Calculated properties

HfIrCuSn (I-4m2) by DFT (PBEsol) (remark: doubtful: the cell is unstable against strain in DFT) → C11 255.7 GPa, C12 118.0 GPa, C13 173.7 GPa, C33 196.6 GPa, C44 83.93 GPa
NaSrInF6 (P312) by optB88-vdW (remark: without LO-TO splitting) → highest Γ-point phonon frequency 470 cm⁻¹
LiSeS7 (Cm) by vdW-DF2 → N(E) within ~0.2 eV of EF 0.333 states/eV per atom
LaNiAl4Ge2 (R-3m), +2% biaxial strain in the (0001) plane by AM05 → N(E) within ~0.2 eV of EF 0.254 states/eV per atom
AlBP2 (P-4m2), at 8 GPa by DFT (r2SCAN) → lowest optical-branch frequency at the BZ center (negative for an imaginary mode) 188.8 cm⁻¹
YHfNO2 (I212121) by hybrid DFT (HSE06) → ρ 8.064 g cm⁻³, average nearest-neighbour interatomic distance 2.127 Å, unit cell dimension a 5.618 Å, lattice parameter b 5.741 Å, unit-cell edge length c 8.003 Å, average nearest-neighbor distance at the 5-coordinate Y site 2.326 Å
FeNbO4 (Pnc2) by hybrid DFT (HSE06) (remark: not the ground state) → volume 10.9 A^3/atom [observed: FeNbO4 (P2/c): volume = 10.82 Å³/atom (diffraction)]
In7NP6 (I-4m2) by DFT (PBEsol) → computed direct band gap 0.183 eV